Computed values

r²SCAN+rVV10 predicts that SrHfCoAs2 (I-4m2) has a magnetization M of 0.21 μB/atom.
rVV10 gives Ga4TeS3 (P3m1) (biaxial ε∥ = -0.75%, (0001) plane) a min. optical phonon freq. at Γ (imag. as negative) of 19.95 cm^-1.
AM05+SOC gives Heusler FeCo2Ge (Fm-3m) (+1.6% strain along the [111] axis, no transverse cell relaxation) an average DOS within approximately ±0.2 eV of the Fermi level of 1.071 states/eV per atom, a maximum local spin moment of 2.812 μ_B and a maximum on-site orbital magnetic moment (absolute value) of 0.074 μ_B.
r2SCAN gives MnHgSeTe (Cm) a Hill shear modulus of 13.16 GPa, an E_VRH of 35.93 GPa, a maximum local spin moment of 4.461 μ_B, a Poisson's ratio (Hill) of 0.364, a longitudinal sound velocity vl (polycrystalline) of 3.120 km s⁻¹ and a transverse elastic wave velocity in the polycrystal of 1.441 km s⁻¹.
rSCAN gives HfRu2Ti (P4/mmm) a V/N of 15.7 A^3/atom.
r2SCAN gives stannite Cu2CdGeSe4 (I-42m) (+1.6% uniaxial strain along [100], other dimensions held) (remark: without LO-TO splitting) a highest phonon wavenumber at q = 0 (without LO–TO splitting) of 257 cm^-1. When unstrained Cu2CdGeSe4 (Pmn21) is measured, the highest zone-centre phonon is 277 cm⁻¹ (powder, 295 K, micro-Raman).
PET-OMat-S (machine-learned potential) gives Ag3CuIn2 (Pm) a V/N of 18.5 A^3/atom.
PET-OMat-S (machine-learned potential) gives Y2RuZn2 (I4/mmm) an elastic constant C44 of 32.27 GPa, a Poisson's ratio (Hill) of 0.319, a longitudinal sound velocity vl (polycrystalline) of 4.070 km s⁻¹, a transverse elastic wave velocity in the polycrystal of 2.099 km s⁻¹ and a Debye temperature from elastic constants of 255.9 K.
PBEsol gives MoAlB4 (Immm) a room-temperature resistivity of 28.4 micro-ohm cm.
PET-MAD-S 1.6 (machine-learned potential) gives Fr2CsAuF6 (Fm-3m) a formation energy from the elements of -2.22 eV per atom.
HSE06 gives LaTi2NiPd (I4mm) a V/N of 19.5 A^3/atom.
vdW-DF predicts that IrNiSi2 (Pmn21) has a calculated energy band gap of 0.00 eV.
PET-OMat-S (machine-learned potential) gives Ga3AlP3N (R3m) an elastic constant C44 of 44.80 GPa, a Poisson's ratio (Hill) of 0.262, a Vickers hardness (empirical model) of 7.477 GPa, a longitudinal sound velocity vl (polycrystalline) of 6.257 km s⁻¹, a transverse elastic wave velocity in the polycrystal of 3.555 km s⁻¹ and a Debye temperature from elastic constants of 447.5 K.
PBEsol+SOC predicts that TiCo2Ge (Fm-3m) (same cell size and shape as TiCo2Si) has a magnetization M of 0.48 μB/atom. When unstrained TiCo2Ge (L2_1, Fm-3m) is measured, the saturation moment per atom is 0.485 μB.
PBEsol predicts that CdY3N (Pmmm) has an average DOS within approximately ±0.2 eV of the Fermi level of 0.738 states/eV per atom, a Hill shear modulus of 36.85 GPa, an E_VRH of 94.27 GPa, a polarization-averaged intraband plasma energy of 3.177 eV, a ⟨ρλ⟩ (orientational average) of 18.66 10⁻¹⁶ Ω m² and a Poisson's ratio (Hill) of 0.279.
PET-OMat-S (machine-learned potential) gives TlYTe2 (R3m) a min. optical phonon freq. at Γ (imag. as negative) of 40.10 cm^-1.